Calculated properties

GaMgZn (F-43m) / PET-OMAD-S (machine-learned potential) / incompressibility 57 GPa
Br3H2ISc2 (P3m1) / MS2 / calculated direct band gap 2.503 eV
BaPt (P63/mmc) / OFR2 / mean atomic volume 29.4 Å3/atom; vs experimental value: volume 30.01 Å³/atom (293 K, diffraction)
Au2CrO2 (P-3m1), +1% biaxial strain in the (0001) plane, other dimensions held / LDA / DOS spin polarization near EF 87.42 % / highest spin moment of any atom 2.522 μ_B